triclinic FeVMoO₇ (P1̄, #2), ion: Li, by: interstitial, directions: 1 | a learned potential (on structures that it relaxed and DFT didn't) | ML-potential diffusion barrier for interstitial lithium along the most favourable path 0.88 eV
α-magnesium bismuthide | r²SCAN | shear modulus of elasticity 17 GPa | modulus of elasticity in tension 45 GPa; vs observed: shear modulus 13.4 GPa (resonant ultrasound spectroscopy), Young's modulus 36 GPa (by resonant ultrasound spectroscopy)